Computed values

Crystal, Space group, Case, Method, Theoretical band gap [eV], expt.
ZrS2, -, sheet, r2SCAN, 1.58, -
NaSrP, P6̄2m, ε_biax = -1% in the (0001) plane, HSE06@PBE, 2.09, -
ScFeRh, Imma, ε_biax = -1.5% in the (001) plane, PBE, 0.00, -
RuCoNi, C2/m, "ε_[010] = +3%, uniaxial", PBEsol, 0.00, -
Ta₃WC₄, P1̄, "C2/m site ordering, fraction of unlike pairs = 42%", TPSS, 0.00, -
Bi₃Te₂Se, P3̄m1, in the unit cell of Bi₃Te₂S, PBE+rVV10L, 0.00, -
ZrSn₃Se₈, P3̄m1, ε_biax = -0.75% in the (0001) plane, rVV10, 0.27, -
Hf2P, P-62m, -, r2SCAN, 0.00, -
Ga2AlN3, P3m1, -1% uniaxial strain along [11-20], HSE06@PBE, 3.67, "Ga2AlN3 (alloy, P63mc): band gap 4.09 eV (film, photoluminescence peak)"
AuAg₂Cu₂In₇, P2, -, LDA, 0.00, -
RuFeS₄, P2/m, -, HSE06, 1.87, -
Ga₂NP, P3m1, in the unit cell of Ga₂NAs, PBE, 0.00, -